Benchmark for Fe3GaN (Pm-3m)

### Lattice constant a
| source | value | notes |
|---|---|---|
| lab | 3.797 Å | powder, X-ray diffraction |
| GGA-PBEsol | 3.683 Å | calculated |
| r²SCAN | 3.695 Å | calculated |